Compound; Space group; Case; Theory; Remark; Result; experimental value
aluminum arsenate; I-4; -; DFT-PBEsol; -; cell volume per atom 16 Å^3/atom; AlAsO4 (P3121): volume 13.66 Å³/atom (diffraction)
LaScBi2Al4O12; P-42m; -; DFT-PBEsol; -; calculated E_g 2.5 eV; -
Hf3SSe2Te3; P3m1; -; DFT (LDA); -; DOS near E_F (about ±0.4 eV) 0.243 states/eV per atom; -
C15 NbCr2; Fd-3m; Mo_Nb, 1 in 8; DFT-PBEsol; -; energy of substitution 0.5 eV; -
InGaTe2 (11-20); R-3m; 8.3 Å film; PW91; -; work function φ 4.6 eV; -
SnSb2Te4; -; Bi substituting for Sn in a sheet, under +1% of biaxial strain in its plane, 1 in 4; rVV10; -; work function φ 4.2 eV; -
InGaAlSb3; Imm2; (100) surface, 6.7 Å film; DFT-PBEsol; -; calculated E_g 0.0 eV; -
GaAl5N6; P3m1; neutral Al_Ga, 48-atom cell, from the pure elements; WC; doubtful: it includes the strain energy of another functional's geometry; E_f -2.0 eV; -
zincblende gallium nitride (110); F-43m; 11.1 Å film; DFT-PBEsol; -; surface energy 1.9 J m⁻²; -
Mo3WSi8; Immm; (010) surface, 11.7 Å film; r2SCAN+rVV10; -; calculated E_g 0.0 eV; -
BaSrHfTiO6; Pmmm; -; DFT-PBEsol; -; ΔH_f -3.4 eV atom⁻¹; -
CsCl-type RuZr (110); -; 11.4 Å film; DFT-PBEsol; -; DOS near E_F (about ±0.2 eV) 0.676 states/eV per atom; -